Calculations on In$_{2}$B$_{4}$PSb$_{5}$ [P3m1] (biaxial ε$_{∥}$ = +1.5%, (0001) plane) with r²SCAN+rVV10 yield a unit-cell edge length a of 3.535 angstrom, a lattice constant c of 24.39 angstrom, a mass density of 5.741 g/cm³, an average nearest-neighbor distance ⟨d$_{NN}$⟩ of 2.314 angstrom, a smallest first-neighbour distance of boron of 2.109 angstrom and a maximum first-shell B–neighbour separation r$_{max}$ of 2.354 angstrom. With HSE06+D3, we obtain for Hf3ZrS8 [R-3m] (+2.4% uniaxial strain along [1-100]) a unit-cell edge length a of 7.383 angstrom, a lattice constant c of 18.32 angstrom, a mass density of 5.161 g/cm³, an average nearest-neighbor distance ⟨d$_{NN}$⟩ of 2.535 angstrom, a smallest first-neighbour distance of sulfur of 2.532 angstrom and a maximum first-shell S–neighbour separation r$_{max}$ of 2.577 angstrom. As measured, unstrained Cu3Pd (L1_2, Pm-3m) has a = 3.65 Å. With r2SCAN, we obtain for L12 Cu$_{3}$Pd (-2% uniaxial strain parallel to [111]) a unit-cell edge length a of 3.669 angstrom, a mass density of 9.995 g/cm³, an average nearest-neighbor distance ⟨d$_{NN}$⟩ of 2.571 angstrom, a smallest first-neighbour distance of palladium of 2.571 angstrom, a maximum first-shell Pd–neighbour separation r$_{max}$ of 2.617 angstrom and an average strain perpendicular to the loading direction of 0.642 %. With r2SCAN, we obtain for Ga$_{2}$AgPSe$_{2}$ [I$\bar{4}$m2] a unit-cell edge length a of 3.911 angstrom, a lattice constant c of 18.25 angstrom, a mass density of 5.191 g/cm³ and an average nearest-neighbor distance ⟨d$_{NN}$⟩ of 2.436 angstrom. Calculations on AlCu$_{2}$Zr$_{5}$ [I4/mmm] with r2SCAN yield a unit-cell edge length a of 4.331 angstrom, a lattice constant c of 16.25 angstrom, a mass density of 6.648 g/cm³ and an average nearest-neighbor distance ⟨d$_{NN}$⟩ of 2.891 angstrom. With PBEsol, we obtain for W3VCrN5 [R3m] (at 1.5 GPa) (remark: not the ground state) a unit-cell edge length a of 2.836 angstrom, a lattice constant c of 40.38 angstrom, a mass density of 12.83 g/cm³, an average nearest-neighbor distance ⟨d$_{NN}$⟩ of 2.091 angstrom, a smallest first-neighbour distance of vanadium of 2.046 angstrom and a maximum first-shell V–neighbour separation r$_{max}$ of 2.064 angstrom. Calculations on Ni$_{4}$Zr$_{3}$Si$_{3}$Ge [Imm2] (biaxial ε$_{∥}$ = -1%, (001) plane) with r2SCAN yield a unit-cell edge length a of 3.825 angstrom, a unit-cell edge length b of 12.63 angstrom, a lattice constant c of 6.443 angstrom, a mass density of 7.096 g/cm³, an average nearest-neighbor distance ⟨d$_{NN}$⟩ of 2.441 angstrom and a smallest first-neighbour distance of germanium of 2.391 angstrom. Calculations on Zr5MnSb3 [P63/mcm] (spins ferromagnetic) with r2SCAN yield a unit-cell edge length a of 8.670 angstrom, a lattice constant c of 5.842 angstrom, a mass density of 7.652 g/cm³ and an average nearest-neighbor distance ⟨d$_{NN}$⟩ of 2.857 angstrom. With r2SCAN, we obtain for Pt5NiZn4 [P4/mmm] a unit-cell edge length a of 3.114 angstrom, a lattice constant c of 14.43 angstrom, a mass density of 15.38 g/cm³ and an average nearest-neighbor distance ⟨d$_{NN}$⟩ of 2.624 angstrom. Calculations on Ga$_{6}$InP$_{4}$Sb$_{3}$ [Cm] (+1% uniaxial strain parallel to [010]) with r2SCAN yield a unit-cell edge length a of 13.65 angstrom, a unit-cell edge length b of 4.132 angstrom, a lattice constant c of 12.20 angstrom, a mass density of 4.956 g/cm³, an average nearest-neighbor distance ⟨d$_{NN}$⟩ of 2.437 angstrom and a smallest first-neighbour distance of phosphorus of 2.352 angstrom. With r2SCAN, we obtain for Ni$_{4}$Zr$_{3}$Ge$_{2}$Si$_{2}$ [Immm] (biaxial ε$_{∥}$ = +1%, (010) plane) a unit-cell edge length a of 3.911 angstrom, a unit-cell edge length b of 6.388 angstrom, a lattice constant c of 12.96 angstrom, a mass density of 7.282 g/cm³, an average nearest-neighbor distance ⟨d$_{NN}$⟩ of 2.482 angstrom and a smallest first-neighbour distance of silicon of 2.361 angstrom. Calculations on ordered Cr$_{3}$Sn$_{0.5}$Si$_{0.5}$ [R$\bar{3}$] with r2SCAN yield a unit-cell edge length a of 6.552 angstrom, a lattice constant c of 8.026 angstrom and a mass density of 7.660 g/cm³. Measurements on Co2Ta (Fd-3m) find a = 6.732 Å (MgCu2 type (C15)). Measurements on Co2Ta (α, MgZn2 type, P63/mmc) find a density of 12.73 g/cm³ (X-ray density, X-ray diffraction). Calculations on Co$_{2}$Ta [Fd$\bar{3}$m] with PBEsol yield a unit-cell edge length a of 6.643 angstrom, a mass density of 13.54 g/cm³, an average nearest-neighbor distance ⟨d$_{NN}$⟩ of 2.484 angstrom, a smallest first-neighbour distance of cobalt of 2.349 angstrom and a maximum first-shell Co–neighbour separation r$_{max}$ of 2.349 angstrom. With PBEsol, we obtain for SnMn$_{3}$ [Fm$\bar{3}$m] (remark: not the ground state) a unit-cell edge length a of 6.027 angstrom, a mass density of 8.602 g/cm³, an average nearest-neighbor distance ⟨d$_{NN}$⟩ of 2.610 angstrom, a smallest first-neighbour distance of manganese of 2.610 angstrom and a maximum first-shell Mn–neighbour separation r$_{max}$ of 2.610 angstrom. With PBEsol, we obtain for Mo$_{4}$W$_{3}$Ta$_{2}$ [P$\bar{3}$m1] a unit-cell edge length a of 4.467 angstrom, a lattice constant c of 8.269 angstrom, a mass density of 15.07 g/cm³ and an average nearest-neighbor distance ⟨d$_{NN}$⟩ of 2.715 angstrom. Calculations on ordered In$_{0.5}$Ga$_{0.5}$Sb [P$\bar{4}$m2] with PBEsol yield a unit-cell edge length a of 5.653 angstrom, a lattice constant c of 3.131 angstrom, a mass density of 7.105 g/cm³ and an average nearest-neighbor distance ⟨d$_{NN}$⟩ of 2.949 angstrom. Calculations on Mg$_{5}$CaSe$_{6}$ [C2/m] (biaxial ε$_{∥}$ = +1.6%, (100) plane) with HSE06 yield a unit-cell edge length a of 6.743 angstrom, a unit-cell edge length b of 11.96 angstrom, a lattice constant c of 6.894 angstrom, a mass density of 4.038 g/cm³, an average nearest-neighbor distance ⟨d$_{NN}$⟩ of 2.720 angstrom and a smallest first-neighbour distance of selenium of 2.675 angstrom. As measured, unstrained ZnCePO (R-3m) has a = 4.012, c = 31.21 Å. Calculations on ZnCePO [R$\bar{3}$m] (biaxial ε$_{∥}$ = -0.75%, (10$\bar{1}$0) plane) with PBEsol yield a unit-cell edge length a of 3.939 angstrom, a lattice constant c of 30.22 angstrom, a mass density of 6.235 g/cm³, an average nearest-neighbor distance ⟨d$_{NN}$⟩ of 2.345 angstrom, a smallest first-neighbour distance of phosphorus of 2.375 angstrom and a maximum first-shell P–neighbour separation r$_{max}$ of 2.496 angstrom. Calculations on Rh$_{7}$Au [Fm$\bar{3}$m] with r2SCAN yield a unit-cell edge length a of 7.682 angstrom, a mass density of 13.44 g/cm³, an average nearest-neighbor distance ⟨d$_{NN}$⟩ of 2.716 angstrom, a smallest first-neighbour distance of rhodium of 2.716 angstrom and a maximum first-shell Rh–neighbour separation r$_{max}$ of 2.716 angstrom. With PBEsol, we obtain for FePd$_{2}$Ni [P4/mmm] a unit-cell edge length a of 3.776 angstrom, a lattice constant c of 3.630 angstrom, a mass density of 10.51 g/cm³, an average nearest-neighbor distance ⟨d$_{NN}$⟩ of 2.619 angstrom, a smallest first-neighbour distance of iron of 2.619 angstrom and a maximum first-shell Fe–neighbour separation r$_{max}$ of 2.670 angstrom. In the lab, HgAg4Ge2S7 (Cc) shows a = 17.455, b = 6.809, c = 10.534 Å (on the paper's own axes) and a density of 5.321 g/cm³ (monoclinic, X-ray density). Calculations on HgAg$_{4}$Ge$_{2}$S$_{7}$ [Cc] with r2SCAN yield a unit-cell edge length a of 17.63 angstrom, a unit-cell edge length b of 6.808 angstrom, a lattice constant c of 10.58 angstrom, a mass density of 5.248 g/cm³, an average nearest-neighbor distance ⟨d$_{NN}$⟩ of 2.322 angstrom and a conventional-cell β of 92.78 deg. Calculations on Mg$_{4}$Ge$_{3}$Se$_{5}$Te$_{2}$ [R3m] with HSE06 yield a unit-cell edge length a of 4.007 angstrom, a lattice constant c of 68.46 angstrom, a mass density of 5.052 g/cm³, an average nearest-neighbor distance ⟨d$_{NN}$⟩ of 2.804 angstrom, a smallest first-neighbour distance of selenium of 2.767 angstrom and a maximum first-shell Se–neighbour separation r$_{max}$ of 2.837 angstrom. Calculations on Ir3AgCu4 [Cm] with r2SCAN yield a unit-cell edge length a of 18.25 angstrom, a unit-cell edge length b of 2.687 angstrom, a lattice constant c of 4.525 angstrom, a mass density of 14.48 g/cm³, an average nearest-neighbor distance ⟨d$_{NN}$⟩ of 2.601 angstrom and a conventional-cell β of 104.0 deg. Calculations on HfZnCuLiS$_{4}$ [P222] (-2% uniaxial strain parallel to [010]) with HSE06 yield a unit-cell edge length a of 5.442 angstrom, a unit-cell edge length b of 5.402 angstrom, a lattice constant c of 5.595 angstrom, a mass density of 4.468 g/cm³, an average nearest-neighbor distance ⟨d$_{NN}$⟩ of 2.360 angstrom and a smallest first-neighbour distance of lithium of 2.392 angstrom.